- cubic NaLaTi2O6 in Fm-3m, at p = 6 GPa: DFT-r2SCAN computed minimum direct energy gap 2.301 eV
- orthorhombic tridymite (SiO2) in C222_1: HSE06@PBE computed E_gap 7.41 eV; vs lab value: SiO2 (phase not stated): band gap = 9.0 eV (indirect)
- orthorhombic SnGeSi in Imm2: DFT-PBEsol density of states within about 0.2 eV of the Fermi energy 0.084 states/eV per atom
- trigonal Te in P3121, +1.5% biaxial strain in the (10-10) plane, other dimensions held: DFT-PBE avg. NN distance rNN 2.886 angstrom, shortest Te nearest-neighbour distance 2.886 angstrom, longest Te–X distance (X = first-shell neighbor) 2.892 angstrom
- monoclinic VNbO4 in Cm: DFT-r2SCAN (remark: doubtful: it includes the strain energy of another functional's geometry) formation energy from the elements -2.69 eV atom⁻¹
- tetragonal MgCdTe2 in P-4m2, ε_[001] = +2.4%, uniaxial: DFT-PBE computed minimum direct energy gap 1.484 eV
- trigonal Al3PAs2 in P3m1: PET-MAD-S 1.6 (machine-learned potential) (remark: without LO-TO splitting) ω_max(Γ) 430 cm^-1
- hexagonal HfZr in P-6m2: SevenNet-l3i5 (machine-learned potential) Debye temperature ΘD from the average sound velocity 183.3 K
- TiNiAl2 in Pmc21: DFT (LDA) (remark: doubtful: it includes the strain energy of another functional's geometry) formation energy from the elements -0.35 eV atom⁻¹
- monoclinic HfCl4 in P2/c: r²SCAN+D3(BJ) (remark: doubtful) hole effective mass (harmonic mean over directions) 1.718 mₑ
- hexagonal CuSn in P6/mmm: DFT-PBEsol a-axis length 5.348 angstrom, lattice constant c 4.548 angstrom, mass density 8.060 g/cm^3, avg. NN distance rNN 2.699 angstrom, shortest Sn nearest-neighbour distance 2.674 angstrom, longest Sn–X distance (X = first-shell neighbor) 3.088 angstrom
- TaWSi4 in Cmmm: DFT-PBEsol atomic volume 13.9 Å³/atom
- tetragonal BaO2 in I4/mmm: DFT-HSE06 computed minimum direct energy gap 3.764 eV
- tetragonal Re2HgGa in P4/mmm: PET-OMat-S (machine-learned potential) bulk elastic modulus 42 GPa
- rhombohedral RuCo3Si4 in R3, [1-100] axis strained by -4.5%, remaining dimensions unchanged: DFT-PBEsol avg. NN distance rNN 2.274 angstrom, shortest Ru nearest-neighbour distance 2.310 angstrom, longest Ru–X distance (X = first-shell neighbor) 2.797 angstrom
- orthorhombic MgCdZn2O4 in Amm2, [010] axis strained by +1.5%, remaining dimensions unchanged: DFT-PBE avg. NN distance rNN 2.022 angstrom, shortest Cd nearest-neighbour distance 2.156 angstrom, longest Cd–X distance (X = first-shell neighbor) 2.260 angstrom
- 1T-HfS2 in P-3m1: PBE+D3(BJ) C33 44.50 GPa, C44 12.55 GPa
- tetragonal Hf2ZrCN2 in I4/mmm: RPBE density of states within about 0.2 eV of the Fermi energy 0.233 states/eV per atom
- orthorhombic Mo3C in Cmcm, at p = 6 GPa: DFT-PBE a-axis length 2.970 angstrom, b-axis length 9.236 angstrom, lattice constant c 7.386 angstrom, mass density 9.830 g/cm^3, avg. NN distance rNN 2.212 angstrom, average distance from the Mo site to its 2 nearest neighbors 2.218 angstrom
- monoclinic LuTaO4 in Pc: DFT-PBEsol hole effective mass (harmonic mean over directions) 2.507 mₑ
- monoclinic ZrS2 in P2_1/c, -0.8% (010) biaxial strain: DFT-PBEsol a-axis length 5.985 angstrom, b-axis length 6.378 angstrom, lattice constant c 6.243 angstrom, mass density 4.387 g/cm^3, avg. NN distance rNN 2.525 angstrom, shortest S nearest-neighbour distance 2.489 angstrom; vs lab value: unstrained ZrS2 (hexagonal, P-3m1): density = 3.82 g/cm³ (298 K)
- orthorhombic Mg5CdO6 in Cmmm: MACE-MPA-0 (machine-learned potential) atomic volume 10.5 Å³/atom
- trigonal PtS2 in P-3m1: vdW-DF-cx isotropic shear modulus μ (Hill approximation) 48.05 GPa, E_VRH 115.5 GPa, C11 229.4 GPa, C12 70.31 GPa, C13 39.14 GPa, C33 40.88 GPa
- B1 CrN: DFT-PBE (remark: not the ground state; doubtful; without LO-TO splitting) ω_max(Γ) 214 cm^-1; vs lab value: CrN (Fm-3m): highest zone-centre phonon = 403 cm⁻¹ (film, 300 K, far-infrared ellipsometry)
- trigonal HgZnSTe in P3m1: PBE+D4 formation energy from the elements -0.34 eV atom⁻¹
- monoclinic Ta2NbVO10 in Pm, ε_[001] = -1.5%, uniaxial: SevenNet-l3i5 (machine-learned potential) strain energy 1.880 meV atom⁻¹, longitudinal stress in uniaxial tension (+) or compression (−) -2.871 GPa
- 1T-TaSe2, -2.25% biaxial strain parallel to (0001), zero out-of-plane strain: r²SCAN+rVV10 lowest q = 0 optical phonon frequency ν_opt (minus sign if imaginary) 155.0 cm^-1
- monoclinic CoPtNi2Si4 in Pm, +2.4% (001) biaxial strain: DFT (LDA) atomic volume 12.6 Å³/atom
- tetragonal Zr2Fe4SnC in P4/mmm: DFT-PBEsol atomic volume 12.9 Å³/atom
- HgZnTe2 in R3m: DFT-r2SCAN C33 81.17 GPa, C44 16.30 GPa, isotropic Poisson ratio (VRH) 0.320, longitudinal wave velocity of the polycrystalline aggregate 3.171 km/s, polycrystalline shear wave velocity 1.633 km/s, Debye temperature ΘD from the average sound velocity 171.6 K
- trigonal BaSrMnSnO6 in P3m1: DFT-PBE a-axis length 5.789 angstrom, lattice constant c 5.266 angstrom, mass density 5.373 g/cm^3, avg. NN distance rNN 2.111 angstrom
- rhombohedral VNbC2 in R-3m, in the unit cell of TaNbC2: DFT-PBEsol avg. NN distance rNN 2.206 angstrom, average distance from the V site to its 6 nearest neighbors 2.189 angstrom